[DFT-PBE] Nb2TiC3 in P-3m1: volume per atom = 11.0 A^3/atom
[DFT-PBEsol] zinc-blende boron monophosphide: volume per atom = 11.6 A^3/atom; vs measured: volume = 11.77 Å³/atom (diffraction)
[r2SCAN+rVV10] Ti3AlC in Pm-3m, -0.75% biaxial strain in the (001) plane: volume per atom = 14.2 A^3/atom
[GFN1-xTB (tight binding)] 2H-carborundum in P63mc, P = 1.5 GPa: volume per atom = 11.2 A^3/atom; vs measured: SiC (P63mc) at ambient pressure: volume = 10.34 Å³/atom (diffraction)
[DFT (r2SCAN)] B11 TiAg in P4/nmm, +3% biaxial strain in the (001) plane: volume per atom = 17.5 A^3/atom; vs measured: unstrained TiAg (P4/mmm): volume = 17.17 Å³/atom (diffraction)
[PET-OMAD-S (machine-learned potential)] NaRb3Br4 in Pm-3m: volume per atom = 37.4 A^3/atom
[DFT (r2SCAN)] MoWC in P3m1: volume per atom = 12.5 A^3/atom
[DFT (LDA)] CsCl-type nickel monoaluminide: volume per atom = 11.4 A^3/atom; vs measured: volume = 11.96 Å³/atom (diffraction)
[DFT-PBE] rock-salt yttrium monosulphide, P = 0.5 GPa: volume per atom = 21.0 A^3/atom; vs measured: YS (Fm-3m) at ambient pressure: volume = 20.65 Å³/atom (diffraction)
[DFT (r2SCAN)] GeSiC2 in R3m: volume per atom = 11.6 A^3/atom
[MACE-MPA-0 (machine-learned potential)] LaNi2B2C in I4/mmm: volume per atom = 11.8 A^3/atom
[DFT (LDA)] GaAlSb2 in P-4m2: volume per atom = 28.1 A^3/atom
[CHGNet 0.3.0 (machine-learned potential)] CaC2-type strontium acetylide, +2% [110] uniaxial strain: volume per atom = 19.5 A^3/atom; vs measured: unstrained SrC2 (I4/mmm): volume = 19.09 Å³/atom (diffraction)
[DFT-PBEsol] AgCu3I4 in P-43m: volume per atom = 27.9 A^3/atom
[DFT-PBEsol] AgPd2Ca2 in Immm: volume per atom = 21.2 A^3/atom
[DFT-PBEsol] B1 rubidium hydride: volume per atom = 26.0 A^3/atom; vs measured: volume = 27.35 Å³/atom (298 K, diffraction)
[PET-OMat-S (machine-learned potential)] zinc-blende ZnSe in F-43m, at 0.5 GPa: volume per atom = 23.4 A^3/atom; vs measured: ZnSe (F-43m) at ambient pressure: volume = 22.55 Å³/atom (diffraction)
[MACE-MPA-0+D3(BJ) (machine-learned potential)] ZnMgTe2 in P-4m2: volume per atom = 30.9 A^3/atom
[PET-OMAD-S (machine-learned potential)] Heusler Ga2IrLi: volume per atom = 13.6 A^3/atom; vs measured: volume = 13.53 Å³/atom (diffraction)
[Stillinger-Weber (force field)] Zn3S2Se in I-4m2: volume per atom = 20.9 A^3/atom
[DFT-PBEsol] A15 SnTa3: volume per atom = 18.2 A^3/atom; vs measured: volume = 18.36 Å³/atom (diffraction)
[revPBE] Al2RhRu in P4/mmm, 1/1 SL: volume per atom = 13.7 A^3/atom
[optB88-vdW] Li3CsF4 in Pm-3m: volume per atom = 17.4 A^3/atom
[PET-OMat-S (machine-learned potential)] Zn2HgTe3 in I-4m2: volume per atom = 31.8 A^3/atom
[AM05] V in Im-3m: volume per atom = 13.1 A^3/atom; vs measured: volume = 13.89 Å³/atom (diffraction)
[TPSS] AlBAs2 in R3m: volume per atom = 18.6 A^3/atom
[DFT (LDA)] Zn5Sr in P6/mmm: volume per atom = 16.9 A^3/atom; vs measured: Zn5Sr (Pnma): volume = 19.59 Å³/atom (diffraction)
[PBE+SOC] AlB2-type scandium diboride: volume per atom = 10.1 A^3/atom; vs measured: volume = 10.08 Å³/atom (diffraction)
[DFT-PBEsol] orthorhombic iron diselenide, (100) in-plane biaxial strain of -1.2%: volume per atom = 15.7 A^3/atom; vs measured: unstrained FeSe2 (Pnnm): volume = 16.61 Å³/atom (diffraction)
[DFT-PBEsol] B2 CuPd: volume per atom = 13.0 A^3/atom; vs measured: volume = 13.34 Å³/atom (diffraction)
[DFT-PBEsol] In2PSb in R-3m: volume per atom = 23.8 A^3/atom
[DFT-PBEsol] potassium hexafluoroaurate(V) in R-3m: volume per atom = 15.4 A^3/atom; vs measured: volume = 14.83 Å³/atom (diffraction)